Simulation summary

rock-salt PbSe by DFT (r2SCAN) → cell volume per atom 29.2 Å³/atom; vs experiment: volume = 28.67 Å³/atom (298 K, diffraction)
tetragonal TlAlF₄ in P4/mmm, tetragonal, under uniaxial strain of +3% in the [001] direction by DFT-PBEsol → cell volume per atom 14.3 Å³/atom; vs experiment: unstrained TlAlF4 (P4/mmm): volume = 14.36 Å³/atom (diffraction)